compound	space group	case	experimental value	functional	remark	result
HfSn3O8	Cmmm, no. 65	biaxially strained by -2.25% in the (100) plane, cell otherwise fixed	-	PBE0@PBE	-	calculated band gap 4.90 eV
NbGe2	Pnma, no. 62	-	-	optB88-vdW	-	density of states within about 0.4 eV of the Fermi energy 0.578 states/eV per atom
Li3ZnSc8Ni4	I4/mmm, no. 139	-	-	r2SCAN	-	formation enthalpy -0.25 eV atom⁻¹
Li2CdTe2	P2_1/m, no. 11	-	-	HSE06	-	calculated band gap 1.27 eV
Ir3Si	Fm-3m, no. 225	-	Ir3Si (I4/mcm): formation enthalpy -36.7 kcal/mol (298 K)	RPA@PBEsol	doubtful: it includes the strain energy of another functional's geometry	formation enthalpy 0.26 eV atom⁻¹
SiC	P3m1, no. 156	+1% biaxial strain parallel to (11-20)	-	PBEsol	-	strain along the (11-20) plane normal -0.310 %
Ca4Pd2Au	R-3m, no. 166	-	-	r2SCAN	-	density of states within about 0.2 eV of the Fermi energy 0.410 states/eV per atom
δ′-NbN	P6_3/mmc, no. 194	-	-	LAK	-	density of states within about 0.2 eV of the Fermi energy 0.165 states/eV per atom; ⟨vF⟩ 4.500 10⁵ m/s
ZnCd4S4Se	P1, no. 1	-0.5% [010] uniaxial strain	-	HSE06	-	d_max from S to its first coordination shell 2.556 Å; mean ε_trans 0.167 %
KMg4PAs2	P4/mmm	at 2 GPa	-	HSE06	-	calculated band gap 1.65 eV
PdNi4Cu4In3	P3m1, no. 156	at a pressure of 9 GPa	-	HSE06	-	calculated band gap 0.00 eV
InMnVF6	P312	-1.2% uniaxial strain along [11-20]	-	PBEsol+DMFT	-	largest screened d-shell local moment in the paramagnetic phase 4.913 μB; largest instantaneous d-shell moment m_inst 4.921 μB
Nb6ON5	I4/mmm, no. 139	-	-	rMS-RPBEl	-	volume per atom 12.7 Å^3/atom
TiPtRu2	P2_1/m, no. 11	-	-	PET-OMat-S (machine-learned potential)	-	lowest zone-center optical phonon frequency (negative if imaginary) 97.85 cm-1
NaInMoF6	P312, no. 149	-	-	optB86b-vdW	-	density of states within about 0.2 eV of the Fermi energy 0.843 states/eV per atom; spin polarization near EF 100 %; maximum spin magnetic moment on a single atom 1.696 μB
HfWS4	C2/m	-	-	LDA	-	density of states within about 0.2 eV of the Fermi energy 0.458 states/eV per atom
Mo3S4Se2	Cm, no. 8	-	-	PBEsol+DMFT	-	calculated band gap 0.98 eV
Nb2C	P-3m1, no. 164	+0.75% biaxial strain parallel to (10-10)	unstrained NbC0.5 (alloy, orthorhombic): band gap 0 eV (a metal, no gap)	AM05	-	calculated band gap 0.00 eV
Ba2HFBr2	P-4m2, no. 115	-	-	MS2	-	calculated Eg^dir 4.343 eV
zircon-type ScVO4	-	-	volume 11.79 Å³/atom (296 K, diffraction)	PET-MAD-S 1.6+D3(BJ) (machine-learned potential)	-	volume per atom 11.7 Å^3/atom
RuIrNi4Al2C	P4/mmm, no. 123	+2.4% [110] uniaxial strain	-	r2SCAN	-	volume per atom 11.7 Å^3/atom
Mn3IrRhSe8	Cm	-	-	HSE12s	not the ground state	magnetization M 0.85 μB per atom
Ag2ZnSnSe3Te	Cm, no. 8	-	-	HSE06	-	calculated band gap 0.59 eV
Rh3CuAl4	P4/mmm, no. 123	-	-	PBEsol	-	bulk modulus B0 189 GPa
NpNi2Si2	I4/mmm, no. 139	+0.75% biaxial strain parallel to (110)	-	mBEEF	-	magnetization M 0.02 μB per atom
Mg2Co2Sn	P4/mbm, no. 127	-	-	PBEsol	-	calculated band gap 0.00 eV
C16H10ZnN4O2	P-1	-2.4% uniaxial strain along [100]	-	rVV10	-	calculated band gap 2.35 eV
In2B3AsSb4	R3m	-	-	HSE06	-	density of states within about 0.2 eV of the Fermi energy 0.117 states/eV per atom
IrPtCuAl3	Pmm2	-	-	WC	-	density of states within about 0.2 eV of the Fermi energy 0.508 states/eV per atom
Pd7LiCu4	Pmm2	-	-	PBEsol	-	density 10.38 g/cm^3; average nearest-neighbor distance 2.587 Å; unit cell dimension a 2.706 Å; b lattice parameter 8.011 Å; c lattice constant 7.424 Å; mean Pd-site bond distance (CN = 12) 2.685 Å
La4Al2O	I4/mmm, no. 139	constrained to the La4In2O lattice	-	r2SCAN	-	elastic stiffness c33 61.71 GPa; elastic stiffness c44 19.33 GPa; νH 0.270; longitudinal sound velocity vl (polycrystalline) 4.056 km/s; shear sound speed (polycrystalline) 2.276 km/s; Debye temperature ΘD from the average sound velocity 241.9 K
PdZn	Pmmn	-	-	HISS	-	calculated band gap 0.00 eV